Calculated properties

## Zn3BeS4 (space group P-43m)
HSE06 hybrid DFT results
computed least direct gap: 4.02 eV

## BaPbW2O8 (space group I-4, #82)
r2SCAN+rVV10 results
energy of formation: -2.50 eV per atom

## BiSnTe (space group P-3m1, #164)
r2SCAN meta-GGA results
bulk modulus: 44 GPa

## CaNd5P2S4 (space group C2/m, #12)
r2SCAN meta-GGA results
volume: 24.4 Å³ per atom

## Ti3Ir2ZnO (space group Fd-3m)
r2SCAN meta-GGA results
energy of formation: -1.35 eV per atom

## HfTaGeAs3 (space group Pmm2, #25), gap: HSE06, wavelength: 365, period: 100, width: 30, height: 150
PBEsol, with independent particles results
film's refractive index n at 365 nm: 3.42
film's extinction coefficient k at 365 nm: 2.95

## BaFe2Se3 (space group Pmc21)
r2SCAN meta-GGA results
energy of formation: -1.10 eV per atom

## NiMnF6 (space group R-3, #148), temperature: 300
Boltzmann equation in PET-OMat, on a structure that the potential relaxed and DFT didn't results
share of the lattice thermal conductivity that is tunnelling between modes at 300 K by the Boltzmann equation in a learned potential: 4.24 %
share of the heat-carrying phonons' scattering that is by four-phonon collisions at 300 K by the Boltzmann equation in a learned potential: 9.8 %
free path beyond which half of the heat is carried at 300 K by the Boltzmann equation in a learned potential: 24.6 nm
lattice thermal conductivity along a at 300 K by the Boltzmann equation in a learned potential: 5.60 W/(m K)
lattice thermal conductivity along b at 300 K by the Boltzmann equation in a learned potential: 5.60 W/(m K)
lattice thermal conductivity along c at 300 K by the Boltzmann equation in a learned potential: 8.24 W/(m K)

## CuAl4As3Te2 (space group I-4m2)
r2SCAN meta-GGA results
volume: 24.6 Å³ per atom

## Ti3Nb2CN4 (space group C2/m, #12)
r2SCAN meta-GGA results
volume: 10.1 Å³ per atom

## CdMnFe4O8 (space group F-43m, #216), temperature: 300, grain: 50
r2SCAN+U results
share of the heat-carrying phonons' scattering that is by four-phonon collisions at 300 K by the Boltzmann equation in r2SCAN+U: 4.1 %
free path beyond which half of the heat is carried at 300 K by the Boltzmann equation in r2SCAN+U: 94.9 nm
share of the lattice thermal conductivity in r2SCAN+U at 300 K that is left in grains of 50 nm: 40 %

## AgScP2S6 (space group P-31c, #163)
r2SCAN+rVV10 with independent particles and HSE06's gap results
Abbe number: 10.9

## Ba4MnNb3O12 (space group Im-3m)
r2SCAN meta-GGA results
net moment: 0.20 μB per atom

## Cs2AgNbTe4 (space group Fddd, #70)
r2SCAN meta-GGA results
volume: 42.3 Å³ per atom

## gamma-trititanium pentaoxide (space group C2/c, #15)
r2SCAN+U results
shear modulus: 87 GPa
Young's modulus: 227 GPa

## Nb2CoB2 (space group P4/mbm, #127)
r2SCAN meta-GGA results
density: 7.81 g/cm³
energy above competing phases: 18 meV/atom
cohesive energy: 6.66 eV/atom
states at Fermi level: 0.31 per eV per atom

## LuB4 (space group P4/mbm)
r2SCAN meta-GGA results
spin polarisation of the current, negative for the minority spin: 0.00 %
lowest plasma frequency of any direction: 2.99 eV
highest plasma frequency of any direction: 4.27 eV
resistivity times mean free path: 30.2 10⁻¹⁶ Ω m²
resistivity times mean free path, along the best axis: 20.4 10⁻¹⁶ Ω m²
resistivity times mean free path, along the worst axis: 39.9 10⁻¹⁶ Ω m²

## 2H-carborundum (space group P6_3mc, #186), carriers: electrons
a thermal average over PBEsol's bands (fitted to HSE06's) results
electrons' conductivity mass on HSE06's bands: 0.344 mₑ

## vasilite (Pd16S7)
r2SCAN meta-GGA results
volume: 15.8 Å³ per atom
observed: volume 15.48 Å³/atom (diffraction)

## Cu2GeO3 (space group Cm)
HSE06 hybrid DFT results
volume: 11.0 Å³ per atom

## CuCo3O7 (space group P-1, #2)
r2SCAN meta-GGA results
shear modulus: 119 GPa
Young's modulus: 303 GPa

## O3-sodium cobalt oxide (space group R-3m, #166), temperature: 300
r2SCAN+U results
lattice thermal conductivity along c at 300 K by the Boltzmann equation in r2SCAN+U: 16.12 W/(m K)
observed: thermal conductivity 37 W/(m K) (in the basal plane, 300 K)

## Ni2AlB2 (space group Cmmm, #65)
r2SCAN meta-GGA results
bulk modulus: 210 GPa

## CsLaSiO4 (space group P2_1/c, #14)
r2SCAN meta-GGA results
density: 5.39 g/cm³
cohesive energy: 6.02 eV/atom